Task: estimate the GGA-PBEsol result for Cu2 Ti1 in Cmcm, No. 63.
Answer: mean atomic volume 12.8 Å^3/atom

Q: What does DFT-LDA give for ordered ZnGePSb₀.₅As₀.₅ in P1, No. 1 (+1.6% biaxial strain in the (001) plane)?
A: The E(ε) − E(0) is 3.897 meV atom⁻¹ and the average in-plane stress (tensile positive) is 1.742 GPa.

Task: estimate the rMS-RPBEl result for ZrTiGe2Te2 in P4mm.
Answer: formation energy -0.73 eV/atom

Q: What does AM05+SOC give for Fr1 Sc1 Se2 in P6₃/mmc, No. 194?
A: The calculated direct band gap is 1.464 eV.

Q: What does r2SCAN meta-GGA give for cubic perovskite strontium ferrate(IV) in Pm3̄m, No. 221 (-1.5% biaxial strain in the (110) plane)?
A: The net magnetization is 0.76 μB/atom.
In the lab, unstrained SrFeO3 (Pm-3m) shows a saturation moment per atom of 0.7 μB (in a saturating field, 4 K, pulsed-field magnetization along [111]).

Task: estimate the PET-OMAD-S (machine-learned potential) result for ordered In₀.₈Al₀.₂Sb in I4̄m2, No. 119 (remark: without LO-TO splitting).
Answer: highest Γ-point phonon frequency 303 cm-1

Task: estimate the HISS result for tetragonal calcium tungstate.
Answer: calculated direct band gap 6.487 eV

Task: estimate the TPSS result for Ag7 Pd1 in Fm3̄m, No. 225.
Answer: electronic DOS in a window of about ±0.2 eV centered on the Fermi energy 0.243 states/eV per atom